First-principles data

Formula & Space group & System & experiment & Functional & Remark & Formation energy [eV per atom] \\
\hline
trigonal ordered Ga$_{0.375}$Al$_{0.625}$N & P3m1 & P3m1 ordering, 25% unlike pairs & - & GGA-PBEsol & - & -1.18 \\
rhombohedral MgPt & R$\bar{3}$m & - & MgPt (P213): formation enthalpy -157 kJ/mol, or -0.816 eV per atom (give or take 0.022, at 298 K, by solution calorimetry) & GGA-PBEsol & - & -0.53 \\
Cu3AuBr4 & I4/mmm & - & - & PW91 & doubtful: it includes the strain energy of another functional's geometry & -0.09 \\
tetragonal TlInSe2 & I4/mcm & - & - & revTPSS & doubtful: it includes the strain energy of another functional's geometry & -0.54 \\
tetragonal NbH$_{5}$ & I4/m & - & - & r²SCAN & doubtful: it includes the strain energy of another functional's geometry & 0.59 \\
monoclinic Ti$_{5}$CN$_{4}$ & C2/m & - & - & MACE-MPA-0 (machine-learned potential) & - & -1.63 \\
GeSnO2 & P4mm & - & - & rev-vdW-DF2 & - & -1.33 \\
hexagonal YVCo$_{3}$Si & P6/mmm & - & - & GGA-PBE & - & -0.44 \\